Ba4Al10Sn13 (I-43m) was studied in r2SCAN+rVV10, where its cell volume per atom equals 29.0 Å^3/atom. Within DFT (r2SCAN), BaCdBi2 (I4/mmm) is found to have an incompressibility of 34 GPa. Within r2SCAN+U, NbVF₆ (niobium vanadium fluoride) (No. 149) is found to have a formation energy of -3.17 eV atom⁻¹. BiPoSm (No. 62) was studied in the Hubbard-I limit (on PBEsol, with multiplets scaled to measurement), where its unoccupied 4f state energy measured from the Fermi energy equals 0.99 eV and its Hubbard-I lanthanide valency equals 3. SrIF (P4/nmm) was studied in an optimally tuned hybrid (PBE-based), where its tuned percentage of short-range HF exchange equals 48.2 % and its Wannier spread Ω of the orbital used for tuning equals 2.75 Å². potassium triborate (No. 15) was studied in DFT (r2SCAN), where its cell volume per atom equals 11.6 Å^3/atom. Tl2HgSnSe4 (I-42m) was studied in a Pourbaix diagram (r2SCAN+rVV10, with tabulated energies of ions and oxides), where its maximum fraction of atoms other than O and H dissolved or released as gas at pH 7 between −0.7 and 0.7 V equals 75 %, its volume of oxygen-bearing solid products relative to the original volume at the maximum Pourbaix decomposition energy (pH 7, −0.7 to 0.7 V) equals 0.0 and its maximum aqueous decomposition free energy ΔG_pbx between −0.7 and 0.7 V at pH 7 equals 0.61 eV atom⁻¹. Within DFT (r2SCAN), LiRh₂P₂ (lithium rhodium phosphide) (No. 139) is found to have an incompressibility of 145 GPa.